First-principles data

Crystal  Space group  System  Method  Remark  Result  measured
VMoSSe₃  P3m1  -  rVV10  -  maximum site-projected spin moment 0.923 Bohr magnetons  -
ordered Zr₀.₅Ti₀.₅Mn₂  P3̄m1  -  DFT (PBE)  -  maximum site-projected spin moment 1.310 Bohr magnetons  -
NiClI  -  freestanding sheet  HSE06 hybrid DFT  -  maximum site-projected spin moment 1.531 Bohr magnetons  -
NaGdO2  I41/amd  +3% biaxial strain in the (001) plane  r2SCAN meta-GGA  -  maximum site-projected spin moment 6.861 Bohr magnetons  -
ZnGeCrO₄  Pnma  -  r2SCAN meta-GGA  -  maximum site-projected spin moment 3.710 Bohr magnetons  -
CoCr₂O₅  P2₁  -  r2SCAN meta-GGA  -  maximum site-projected spin moment 2.850 Bohr magnetons  -
Ag₂ZnFeF₇  Ima2  -  PBE+U  -  maximum site-projected spin moment 4.410 Bohr magnetons  -
Sc₂FeO₃S  P6̄m2  ferromagnetic (101̄0) planes stacked antiferromagnetically  DFT (PBEsol)  -  maximum site-projected spin moment 3.024 Bohr magnetons; ΔE relative to the FM-initialized calculation -266.5 meV per Fe atom  -
RbFeCrF₆  Imma  -  PBE+U  -  maximum site-projected spin moment 3.780 Bohr magnetons  -
CdCr₂Se₄ spinel  -  -  SCAN  -  maximum site-projected spin moment 2.858 Bohr magnetons  -
CuInSn₂O₆  Pmm2  uniaxial [001] strain of +2.4%  HSE03  -  maximum site-projected spin moment 0.091 Bohr magnetons  -
Cu2CoSnS4  Fmm2  +3% uniaxial strain along [001], other dimensions held  DFT (PBE)  -  maximum site-projected spin moment 2.116 Bohr magnetons; E_strain 4.929 meV per atom; uniaxial stress σ (positive in tension) 2.552 GPa  -
VTaO₄  Cmc2₁  -  r2SCAN meta-GGA  -  maximum site-projected spin moment 1.891 Bohr magnetons  -
PbCrO4  P21/c  -  PBE+U  -  maximum site-projected spin moment 0.000 Bohr magnetons  -
LiCrGe2O6  C2/c  -  PBE+U  -  maximum site-projected spin moment 2.920 Bohr magnetons  LiCrGe2O6 (monoclinic pyroxene, low-temperature, P21/c): ordered moment 2.33 μB (powder, for Cr, neutron diffraction)
Ca₃Ru₂MnO₉  P1  -  PBE+U  -  maximum site-projected spin moment 4.430 Bohr magnetons  -
HfVO₄  P4̄m2  -  PBEsol+U  -  maximum site-projected spin moment 1.051 Bohr magnetons  -
NaMnBi  P4/nmm  -  DFT (PBE)  -  maximum site-projected spin moment 3.714 Bohr magnetons  ordered moment 4.5 μB (powder, for Mn, 16 K, neutron diffraction)
Ba₃Mo₂MnO₉  P6₃/mmc  -  PBE+U  -  maximum site-projected spin moment 4.590 Bohr magnetons  -
LiLa₄MnO₈  Cmmm  -  r2SCAN meta-GGA  -  maximum site-projected spin moment 3.580 Bohr magnetons  LiLa4MnO8 (alloy, I4/mmm): ordered moment 3.61 μB (for Mn, 2 K, neutron powder diffraction)
ScBi2FeO6  R3  +1% biaxial strain in the (0001) plane  PBE+U  -  maximum site-projected spin moment 4.128 Bohr magnetons  -
VCr₂AlO₆  R3  -  HSEsol  not the ground state  maximum site-projected spin moment 2.498 Bohr magnetons  -
Na2CrFeO4  Imma  -  r2SCAN meta-GGA  -  maximum site-projected spin moment 4.100 Bohr magnetons  -
CeAg₂Ge₂  I4/mmm  -  AM05  -  maximum site-projected spin moment 0.709 Bohr magnetons  ordered moment 1.23 μB (single crystal, for Ce, 1.5 K, single-crystal neutron diffraction)